Computed values

## Lu3SbN (I41/amd)
r2SCAN results
density: 10.21 g/cm³
energy above competing phases: 109 meV/atom
cohesive energy: 5.28 eV/atom
states at Fermi level: 0.57 per eV per atom

## tetragonal BaFeSi2O6 (I4/mmm)
r2SCAN+rVV10 results
volume: 13.9 Å³/atom

## La2MoO6 (C2/c)
PBE results
density: 5.70 g/cm³
energy above competing phases: 51 meV/atom
cohesive energy: 6.62 eV/atom

## orthorhombic gallium(III) selenide
r2SCAN+rVV10 results
density: 5.07 g/cm³
energy above competing phases: 7 meV/atom
cohesive energy: 3.52 eV/atom
measured: Ga2Se3 (phase not stated): cohesive energy 3.37 eV per atom (heats of formation)

## tetragonal SrPd2As2 (I4/mmm)
linear response in PBEsol results
electron-phonon coupling λ: 0.65
measured: electron–phonon coupling constant 0.443 (by McMillan's formula, inverted McMillan formula from Tc and the Debye temperature)

## cubic ScNi3N (Pm-3m)
r2SCAN results
density: 6.90 g/cm³
energy above competing phases: 548 meV/atom
cohesive energy: 4.88 eV/atom
states at Fermi level: 0.44 per eV per atom

## tetragonal SiB2O5 (I-4)
r2SCAN results
density: 1.09 g/cm³
energy above competing phases: 66 meV/atom
cohesive energy: 6.56 eV/atom

## CuZnO2 (C2/m)
r2SCAN results
largest atomic moment: 0.62 μB

## orthorhombic PbNbS3 (Pma2)
r2SCAN results
magnetic moment: 0.00 μB/atom

## tetragonal BaSrNbMoO6 (I-4)
r2SCAN+rVV10 results
density: 6.37 g/cm³
cohesive energy: 6.38 eV/atom
states at Fermi level: 0.077 per eV per atom

## RbAuO (I4/mmm)
PBE results
formation energy: -0.84 eV/atom

## cubic Pd2AuHg (Fm-3m)
r2SCAN results
formation energy: -0.20 eV/atom

## trigonal Co8H (P-3m1)
r2SCAN results
magnetic moment: 1.55 μB/atom

## orthorhombic SmBi2 (Cmcm)
r2SCAN results
remark: 4f moments left out
magnetic moment: 0.00 μB/atom

## BaRhP (P213)
r2SCAN+rVV10 results
magnetic moment: 0.00 μB/atom

## monoclinic NaPS3 (Cm)
HSE06 results
formation energy: -0.51 eV/atom

## CsCaBi (Pnma)
r2SCAN with spin-orbit coupling results
spin splitting at the valence edge in r2SCAN: 0.000 meV
Rashba coefficient of the valence edge in r2SCAN: 0.00 eV Å
spin splitting at the conduction edge in r2SCAN: 0.000 meV
Rashba coefficient of the conduction edge in r2SCAN: 0.00 eV Å
valley splitting of the valence edge in r2SCAN: 0.000 meV

## monoclinic NaFe2O3 (P21)
r2SCAN+U results
remark: the magnetic order is undecided
largest atomic moment: 3.90 μB
magnetisation: 0.18 T
lead of parallel spins over the best other order: -50 meV per magnetic atom

## monoclinic Cs5CoCl4F4 (Pm)
r2SCAN results
calculated band gap: 0.89 eV

## monoclinic RbAuS (P21/m)
r2SCAN+rVV10 results
volume: 31.0 Å³/atom
measured: RbAuS (Cmcm): volume 29.63 Å³/atom (diffraction)

## K2PdSe2 (Immm)
optB86b-vdW results
volume: 26.6 Å³/atom

## orthorhombic K2NiS2 (Immm)
DD-r2SCANH results
calculated band gap: 3.10 eV

## trigonal V(OH)2 (P-3m1)
r2SCAN+rVV10 results
density: 3.51 g/cm³
energy above competing phases: 140 meV/atom
cohesive energy: 4.61 eV/atom

## monoclinic MnFeO(PO4) (C2/c)
r2SCAN+U results
density: 4.01 g/cm³
energy above competing phases: 34 meV/atom

## orthorhombic PtGeS (Pmn21)
r2SCAN results
density: 9.39 g/cm³
cohesive energy: 4.82 eV/atom

## orthorhombic Li3LuF6 (Pmn21)
r2SCAN results
volume: 10.1 Å³/atom

## trigonal TlMn2ScSe4 (P-3m1)
r2SCAN results
density: 5.45 g/cm³
energy above competing phases: 23 meV/atom
cohesive energy: 4.01 eV/atom

## monoclinic Ba3Ti2Tc2O11 (Pm)
r2SCAN+U results
density: 6.45 g/cm³
energy above competing phases: 42 meV/atom

## orthorhombic MnCoAs (Pnma), double counting: fixed, kelvin: 600
PBEsol+DMFT at 600 K with a fixed double counting, paramagnetic results
paramagnet's gap by DMFT: 0.0 eV
paramagnet's largest lasting local moment along one axis by DMFT: 3.3 μB
largest instantaneous local moment along one axis by DMFT: 3.50 μB

## orthorhombic Mn2PtAl2 (Cmmm)
r2SCAN+rVV10 results
density: 8.38 g/cm³
cohesive energy: 4.69 eV/atom
states at Fermi level: 0.423 per eV per atom

## tetragonal LuCrF5 (P4/mmm)
r2SCAN+U results
volume: 20.1 Å³/atom

## rhombohedral Co4As9Te3 (R3)
PBE results
density: 6.85 g/cm³
cohesive energy: 3.55 eV/atom
states at Fermi level: 0.72 per eV per atom